Computed values

formula	space group	system	method	remark	result	experiment
MnIrCoSi	F-43m	external pressure of 12 GPa	r2SCAN	-	net moment 1.25 μB/atom	-
LuScTe2BrCl	Pmm2	under biaxial strain of -1.5% in the (001) plane	r²SCAN+D3(BJ)	-	lowest optical phonon at the zone centre (negative if imaginary) 49.12 cm⁻¹	-
SrCuBiTe3	P21/m	on the lattice of BaCuBiTe3	PBEsol	-	mean distance to the nearest neighbour 2.923 Å; mean distance from the Sr site to its 10 nearest neighbours 3.511 Å	-
LuInN2	I41/amd	-	PBEsol	-	bulk modulus 180 GPa	-
PdSnF6	R-3	-0.75% biaxial strain in the (0001) plane	vdW-DF-cx	-	density of states within about 0.2 eV of the Fermi level 0.886 states/eV per atom	-
ordered Cd0.8Hg0.2S	I-4	-	PBEsol	-	mean electron mass 0.08 m_e	-
VZrS3Te	P3m1	in the HfZrS3Te lattice	r²SCAN+D3(BJ)	-	net moment 0.20 μB/atom	-
BaGe2Te3	P-3m1	-	PBEsol	-	volume 30.7 Å³/atom	-
NiCu2Al3	P-3m1	-	M11-L	-	density of states within about 0.2 eV of the Fermi level 0.192 states/eV per atom	-
Ba3SrTa2S9	P-3m1	-	r2SCAN	-	volume 27.3 Å³/atom	-
KRbCdZn2Se4	Cm	-	r2SCAN	-	mean distance from the Cd site to its 10 nearest neighbours 3.161 Å	-
Rb2TeCl4I2	I4/mmm	at 4.5 GPa	r2SCAN	without LO-TO splitting	top optical phonon 299 cm-1	-
Be5Ti	P6/mmm	-	LDA	-	lowest optical phonon at the zone centre (negative if imaginary) 292.9 cm⁻¹	-
CuNiP	F-43m	-	PBEsol	-	density of states within about 0.2 eV of the Fermi level 0.560 states/eV per atom; mean Fermi velocity 6.582 10⁵ m/s; shear modulus (Hill average) 61.48 GPa; Young's modulus (Hill average) 164.8 GPa; elastic constant C11 239.6 GPa; elastic constant C12 138.1 GPa	-
dimanganese phosphide	I4/mcm	-	r2SCAN	without LO-TO splitting	top optical phonon 501 cm-1	-
Mg3AsBr3	Pm	-	PBEsol	-	lowest optical phonon at the zone centre (negative if imaginary) 33.39 cm⁻¹; mean electronic relative permittivity 4.002; long-wavelength refractive index (mean over directions) 2.001	-
CaRhAl	P-62m	-	PET-MAD-S 1.6 (machine-learned potential)	-	shear modulus (Hill average) 43.13 GPa; Young's modulus (Hill average) 111.0 GPa; elastic constant C11 133.4 GPa; elastic constant C12 58.11 GPa; elastic constant C13 63.68 GPa; elastic constant C33 141.6 GPa	-
zirconium germanate	C2/m	-	r2SCAN	-	energy of formation -2.67 eV/atom	-
CdZnPb2Sb4	I-4	-	r2SCAN	-	volume 34.8 Å³/atom	-
RbAsS2	Cc	under biaxial strain of +2% in the (010) plane	PBEsol	-	static permittivity 8.2	-
BaTiP2S8	P-3	-	PET-OMat-S+D3(BJ) (machine-learned potential)	-	energy of formation -0.93 eV/atom	-
ZrPdNiGe	F-43m	-	RPA@r²SCAN	-	energy of formation -0.54 eV/atom	-
AlB2-type TiB2	P6/mmm	-	HSE06	-	volume 8.4 Å³/atom	volume = 8.55 Å³/atom (diffraction)
LaAlTa2O8	Imm2	-	MACE-MPA-0 (machine-learned potential)	without LO-TO splitting	top optical phonon 825 cm-1	-